compound, symmetry, system, theory, remark, result, measured
magnesium boron nitride (Mg₃BN₃), "P4/mmm, tetragonal", "Sr_Mg defect (4-fold site), substitution level 1/12", HSE, -, theoretical widest DOS gap near the Fermi level E_F 0.416 eV; theoretical highest occupied to lowest unoccupied eigenvalue gap 0.416 eV, -
Nb2Pt, -, "(101) film, about 12 Å thick, with V for the outermost Nb", GGA-PBEsol, -, theoretical E_g 0.0 eV, -
D0c Pt₃Al, -, "Nb_Al defect, 25% Nb-doped", WC+SOC, -, density of states N(E) averaged over approximately E_F ± 0.4 eV 0.473 states/eV per atom, -
RhPt₂Ga₂, "P3̄m1, trigonal", -, PET-OMat-S (machine-learned potential), without LO-TO splitting, maximum zone-center phonon frequency (no LO-TO splitting) 219 1/cm, -
MnFeCo₂As₂, "Pmc2₁, orthorhombic", -, PBEsol+DMFT, -, largest long-lived d-shell local moment in the paramagnetic state 3.325 μB; largest instantaneous d-electron local moment 3.521 μB, -
TaRu₅Si₄, "P4/mmm, tetragonal", "(110) slab, 4.1 Å thick", HSE, -, theoretical E_g 0.0 eV, -
Hf₃NbCN₂, "Imm2, orthorhombic", "(100) slab, 11.1 Å thick", r²SCAN, -, specific surface energy 1.7 J m⁻², -
MgAuSe2O6, P-1, "neutral O vacancy (2-fold site), 30-atom cell, from the pure elements", GGA-PBEsol, doubtful: it relaxed to a cell whose proportions differ from the given one's by over 8%, E_form 1.7 eV, -
Rh2Al2Ge, C2/m, -, GGA-PBEsol, -, mean atomic volume 15 Å^3/atom, -
AlB2-type hafnium diboride, -, "Cr_Hf defect, 25% Cr-doped", r²SCAN, -, "unit-cell parameter a 3.087 Å; lattice constant c 3.399 Å; doped-site bond distance d_avg, averaged over the 12 nearest neighbours 2.453 Å; lattice volume change on a per-atom basis -5.144 %", -
NbWMoS6, P3m1, "neutral S interstitial, 36-atom cell", r2SCAN+SOC, "doubtful: the cell, or its vacuum, may be too small for this result", density of states N(E) averaged over approximately E_F ± 0.4 eV 0.287 states/eV per atom, -
Pb₄Cd₂TeSe₅, "C2, monoclinic", -, HSE, -, hole effective mass (harmonic mean over directions) 0.238 mₑ; excess enthalpy over a mechanical mixture of Immm Pb₂CdSe₃ and Immm Pb₂CdTe₃ 6.613 meV/atom, -
Ba₃Al₂Ge₂, "Immm, orthorhombic", -, SevenNet-0 (machine-learned potential), -, minimum optical phonon frequency ω_min at the Γ point (imaginary modes negative) 42.74 1/cm, -
Y4Ag4Se3STe4, Pm, -, r²SCAN, -, formation enthalpy -1.3 eV/atom, -
Sr₃PdP₄, "Immm, orthorhombic", "Ba_Sr defect (8-fold site), substitution level 1/12", optB88-vdW, -, density of states N(E) averaged over approximately E_F ± 0.4 eV 0.303 states/eV per atom, -
Ba2BiTaO6, R-3, "Na substituting for Ba, 1 in 6", MACE-MPA-0 (machine-learned potential), -, substitution energy E_sub 3.0 eV, -
Li₄LaSb₃O₈, "I4mm, tetragonal", -, HSE, doubtful: the cell and its end members may not have kept one structure, excess enthalpy over a mechanical mixture of P4/nmm LiLaO₂ and P4/nmm LiSbO₂ 24.00 meV/atom, -
Pb5Sn2S7, P-1, "neutral Pb vacancy (site 2 of 3), 28-atom cell, from the pure elements", vdW-DF3-opt2, doubtful: it includes the strain energy of another functional's geometry, E_form 1.7 eV, -
Co2Cu3, C2/m, -, SevenNet-0 (machine-learned potential), -, mean atomic volume 11 Å^3/atom, -
Bi2OS2, P4/nmm, "P substituting for S (1-fold site), 5% P", HSE06+D3(BJ), doubtful, theoretical widest DOS gap near the Fermi level E_F 0.573 eV, "Bi2OS2 (P4/nmm): optical gap 0.99 eV (from a Tauc plot that assumes a direct transition, at an unstated temperature, by diffuse reflectance, on a powder)"
Al₂GaB₃N₆, "P31m, trigonal", "(101̄0) slab, 4.3 Å thick", LDA, -, theoretical smallest valence-to-conduction band gap at the same k-point 1.910 eV, -
ZrMoSe₃Te, "P3m1, trigonal", "P_Se defect (site 3 of 3), substitution level 1/12", LAK, -, density of states N(E) averaged over approximately E_F ± 0.4 eV 0.309 states/eV per atom, -
21R-SiC, R3m, "Mn substituting for Si (site 1 of 7), 14.3% Mn", r2SCAN+rVV10, -, theoretical highest occupied to lowest unoccupied eigenvalue gap 0.000 eV, -
RhNi4, I4/m, "(101) surface, 9.0 Å film", HSE, -, theoretical E_g 0.0 eV, -
La3BiS2, P-3m1, -, GGA-PBEsol, -, density of states N(E) averaged over approximately E_F ± 0.2 eV 0.476 states/eV per atom; G_VRH 37.58 GPa; isotropic Young's modulus in the Voigt–Reuss–Hill (VRH) scheme 96.44 GPa; elastic modulus C11 122.2 GPa; elastic modulus C12 42.02 GPa; elastic modulus C13 59.03 GPa, -
MgSc₃In₂, -, "(101̄0) surface slab, t_film ≈ 9 Å, surface ∥ parent {211}_cubic", r²SCAN, -, theoretical E_g 0.0 eV, -
CaRuGa₂, "R3̄m, rhombohedral", "(112̄0) slab, 8.4 Å thick", GGA-PBEsol, -, specific surface energy 1.4 J m⁻², -
W₄SnS₁₀, "Cm, monoclinic", -, PET-OMat-S+D3(BJ) (machine-learned potential), -, compression modulus 50 GPa, -
Ba₂HfMoO₆, "Fm3̄m, cubic", "Cs_Ba defect, substitution level 1/8", r²SCAN, -, substitution energy E_sub 3.0 eV, -
InAlPAs, "Pmm2, orthorhombic", "(010) slab, 10.2 Å thick", HSE, -, specific surface energy 0.7 J m⁻², -
GdCo₂B₂, -, "(101) surface slab, thickness of about 10 Å, with substitution of the outermost Co by Pt", BEEF-vdW, -, magnetization M 1.4 μB per atom, -
SrIn₂N₂, "P6₃/mmc, hexagonal", "(112̄0) slab, 7.0 Å thick", LDA, -, ionization energy 3.2 eV, -